Calculated properties

Within PBE, hexagonal Hf5NiSn3 (space group P63/mcm) is found to have a total magnetic moment per atom of 0.00 Bohr magnetons per atom.

Within SevenNet-0 (machine-learned potential), orthorhombic MnCuCoNi5 (space group Pmmm) is found to have a Hill shear modulus of 50.53 GPa, an isotropic Young's modulus in the Voigt–Reuss–Hill (VRH) scheme of 136.1 GPa, a ν (Hill average) of 0.347, a polycrystalline longitudinal sound velocity of 4.950 km/s, a transverse elastic wave velocity in the polycrystal of 2.395 km/s and a θ_D^el of 359.3 K.

rhombohedral ordered Cd0.5Zn0.5S (space group R3m) was studied in PBEsol, where its calculated band gap E_g equals 1.27 eV.

SnSi3Ge4 (space group P-43m) (-1% biaxial strain in the (001) plane) was studied in PBEsol (remark: without LO-TO splitting), where its highest Γ-point phonon frequency equals 390 cm⁻¹.

In5Ga3P3Sb5 (space group Pm) was studied in r2SCAN, where its minimum first-shell coordination distance d_min of In equals 2.574 Å and its first-shell In bond distance (max.) equals 2.842 Å.

cubic perovskite CsCaF3 (space group Pm-3m) (+3% biaxial strain in the (001) plane) was studied in LDA, where its calculated band gap E_g equals 6.25 eV.

hexagonal RuWCN (space group P-6m2) was studied in PW91, where its calculated band gap E_g equals 0.00 eV.

monoclinic ordered Hg0.5Zn0.5Se0.5Te0.5 (space group P2) (+3% biaxial strain in the (001) plane) was studied in PBEsol, where its cell volume per atom equals 25.9 Å^3/atom.

In experiments on PbF2 (Pnma), a = 6.427, b = 3.891, c = 7.636 Å (diffraction, on the paper's own axes). In experiments on unstrained PbF2 (α, orthorhombic, Pnma), the density is 8.24 g/cm³. Within PBEsol, α-PbF2 (space group Pnma) (+2.4% biaxial strain in the (001) plane) is found to have an a-axis lattice constant of 6.545 Å, a unit cell dimension b of 3.950 Å, a cell length c of 7.491 Å, a density of 8.410 g/cm3, a nearest-neighbor distance averaged over all atoms of 2.417 Å and a minimum first-shell coordination distance d_min of F of 2.393 Å.

Within r2SCAN, orthorhombic Nb3Ru2Al7 (space group Fmmm) (-1.5% biaxial strain in the (100) plane) is found to have a DOS within ~0.4 eV of E_F of 0.646 states/eV per atom, a strain-induced change in total energy of 7.406 meV atom⁻¹ and a mean biaxial stress (tension positive) of -4.872 GPa.

Within PBE, triclinic ordered MgSn0.25Ge0.25Si0.5N2 (space group P1) (+2% uniaxial strain along [001]) is found to have a calculated direct band gap of 2.844 eV.

TlAu7O4 (space group C2/m) was studied in PBEsol, where its enthalpy of formation equals 0.02 eV per atom.

Within rVV10, trigonal NbSi2C3 (space group P3m1) is found to have a cell volume per atom of 11.2 Å^3/atom.

Within LDA, B2 NiMn (-4.5% uniaxial strain along [111], other dimensions held) is found to have a DOS within ~0.2 eV of E_F of 0.775 states/eV per atom, a ⟨v_F⟩ of 3.519 10⁵ m/s, a near-E_F spin polarization of -55.62 %, a highest spin magnetic moment among all atomic sites of 3.491 Bohr magnetons and a tension-positive uniaxial stress of -19.77 GPa.

Within PBE, rhombohedral AuInSTe (space group R3m) (at 1.5 GPa) is found to have a ΔV/V_0 of -4.320 %.

tetragonal LaAuSb2 (space group P4/nmm) was studied in PBEsol, where its enthalpy of formation equals -0.81 eV per atom.